DFT results

At the PBEsol level, Pd3Ag3Sn2 (Pm) shows a density of 10.14 g/cm³, a mean distance to the nearest neighbour of 2.683 Å, a lattice constant a of 6.772 Å, a lattice constant b of 2.977 Å, a lattice constant c of 7.181 Å and a β of the conventional cell of 95.49 °. At the PBE level, CSi3O8 (C2) shows a formation energy of -2.28 eV per atom. According to PBE, CaMn2Pb2 (I4/mmm) (spins alternating (110) planes) has a density of 7.482 g/cm³ and a mean distance to the nearest neighbour of 2.910 Å. According to WC, WO3 (Pm-3m) (+1.6% biaxial strain in the (110) plane) has an energy relative to the unstrained cell of 9.840 meV/atom and a mean in-plane stress, positive in tension of 6.928 GPa. At the MS2 level, ordered MgSe0.25Te0.75 (P-4m2) shows a mean electron effective mass of 0.25 electron masses. According to PET-OMat-S+D3(BJ) (machine-learned potential), SnO2 (P3221) has a volume of 16.3 Å³ per atom. Experiment gives SnO2 (P42/mnm) a volume of 11.91 Å³/atom (diffraction). According to rigid-ion Morse (force field), α-Al2O3 (R-3c) (-2.4% biaxial strain in the (0001) plane) has an energy relative to the unstrained cell of 18.82 meV/atom and a mean in-plane stress, positive in tension of -15.60 GPa. According to PBEsol, Rb2InAlSe4 (I-42m) has a lowest optical phonon at the zone centre (negative if imaginary) of 58.74 cm⁻¹ and a mean electronic relative permittivity of 5.341. According to r²SCAN+rVV10, AlNbO4 (P-4m2) has a calculated band gap of 2.49 eV. At the PBEsol level, Li7SbO6 (R3) shows a calculated band gap of 3.71 eV. At the MACE-MPA-0+D3(BJ) (machine-learned potential) level, ordered In0.75Ga0.25P (P-4m2) (+0.8% isotropic strain within the (001) plane) shows a lowest optical phonon at the zone centre (negative if imaginary) of 63.04 cm⁻¹. At the PBEsol level, Zr2Nb3N5 (R-3m) (remark: doubtful: it includes the strain energy of another functional's geometry) shows a formation energy of -1.71 eV per atom. At the r²SCAN level, TlFeSn2O6 (P4mm) shows a net magnetic moment of 0.00 μB per atom. At the PBE+U level, Rb2Na4Fe2O5 (P42/mnm) shows a largest spin moment on one atom of 3.630 μB. According to PBEsol, ordered InP0.5Sb0.5 (P4/mmm) has a lattice constant a of 4.095 Å, a lattice constant c of 5.763 Å, a density of 6.570 g/cm³ and a mean distance to the nearest neighbour of 2.881 Å. According to PBEsol, CaTiO3 (Amm2) has a formation energy of -3.19 eV per atom. Experiment gives CaTiO3 (Pnma) a formation enthalpy of -397.4 kcal/mol, or -3.447 eV/atom. At the PBEsol level, PtAl7 (Pmmm) shows a volume of 15.5 Å³ per atom. At the rSCAN level, BaCuF4 (Cmc21) (+3% isotropic strain within the (001) plane) shows a largest spin moment on one atom of 0.782 μB. According to rev-vdW-DF2, B2NP (P-6m2) has an elastic constant C44 of 8.34 GPa. According to LDA, Ti2IrPtSi4 (Pm) (+1.5% isotropic strain within the (100) plane) has a density of states within about 0.2 eV of the Fermi level of 0.475 states/eV per atom, an energy relative to the unstrained cell of 5.895 meV/atom and a mean in-plane stress, positive in tension of 4.434 GPa. According to PBE, Ba2TiO4 (I4/mmm) has a calculated smallest direct gap of 1.963 eV. At the GFN1-xTB (tight binding) level, Al4P3As (P-4m2) shows a shear modulus (Hill average) of 35.47 GPa, a Young's modulus (Hill average) of 90.93 GPa, an elastic constant C11 of 124.8 GPa, an elastic constant C12 of 29.93 GPa, an elastic constant C13 of 53.91 GPa and an elastic constant C33 of 100.2 GPa. According to MACE-MPA-0 (machine-learned potential), NaLaRu2O6 (Amm2) (+1% biaxial strain in the (001) plane) has a volume of 12.2 Å³ per atom. At the LDA level, ordered Hf0.25Ti0.75Si (Pmc21) (remark: doubtful: it includes the strain energy of another functional's geometry) shows an energy relative to the P21/m order of 3.516 meV/atom.